Formula, Symmetry, Case, Method, Result, experimental value
TiWCoAl₅, P4/mmm, -, WC+SOC, calculated bandgap energy 0.0 eV, -
ZrTi4N5, Immm, +2% biaxial strain in the (001) plane, r2SCAN, mean density of states in a window of roughly ±0.2 eV centred on EF 0.434 states/eV per atom; energy difference ΔE with respect to the unstrained lattice 13.63 meV/atom; mean biaxial stress (tension positive) 10.75 GPa, -
3C-SiC, -, -1% [001] uniaxial strain, MEAM (force field), mean atomic volume 10 Å³ per atom, unstrained SiC (F-43m): volume = 10.35 Å³/atom (diffraction)
rock-salt KBr, Fm-3m, -, TPSS, calculated bandgap energy 4.7 eV, "band gap = 7.5 eV (rock-salt, approximate)"
KHgSb, P63/mmc, -4.5% uniaxial strain along [1-100], PBEsol, "energy difference ΔE with respect to the unstrained lattice 11.61 meV/atom; uniaxial stress (+ tensile, − compressive) -2.586 GPa", -
Mo2Nb4C3N3, P3m1, -, LDA, mean atomic volume 10 Å³ per atom, -
RbKAs2F12, P-1, +1.6% biaxial strain in the (001) plane, r2SCAN, calculated minimum direct energy gap 6.556 eV, -
HgFeAl₄Se₈, F4̄3m, +2.25% (001) biaxial strain, PBE, largest on-site spin moment 3.357 μ_B, -
Y₃CrCu₅, R3̄, -, PBE, largest on-site spin moment 3.350 μ_B, -
NaLaTi₂Se₆, Amm2, -, PBE, volumetric mass density 4.709 g/cm3; mean nearest-neighbour (NN) spacing 2.551 Å; length of lattice vector a 9.869 Å; unit-cell edge length b 7.070 Å; lattice parameter c 7.393 Å; mean bond length between the Se site and its 2 nearest neighbours 2.560 Å, -
BiCl₃, -, atomically thin sheet, r2SCAN, CBM depth below vacuum 4.2 eV, -
MnVAlO₄, Imma, -, PBE+U, length of lattice vector a 5.847 Å; unit-cell edge length b 6.029 Å; lattice parameter c 8.679 Å, -
Bi₅SbTe₉, -, atomically thin sheet, LDA, directionally averaged hole effective mass (harmonic mean) 0.527 m₀, -
NaH, Fm3̄m, -, PBEsol, volumetric mass density 1.449 g/cm3; mean nearest-neighbour (NN) spacing 2.396 Å; length of lattice vector a 4.791 Å; mean bond length between the Na site and its 6 nearest neighbours 2.396 Å, "density = 1.396 g/cm³ (rock-salt), a = 4.88 Å (diffraction)"
ZrTaCu2, P4mm, at 4 GPa, r2SCAN, mean density of states in a window of roughly ±0.4 eV centred on EF 0.809 states/eV per atom, -
Lu₂Si₂O₇, Fd3̄m, constrained to the Lu₂Ti₂O₇ lattice, PBEsol, static dielectric constant ε0 61, -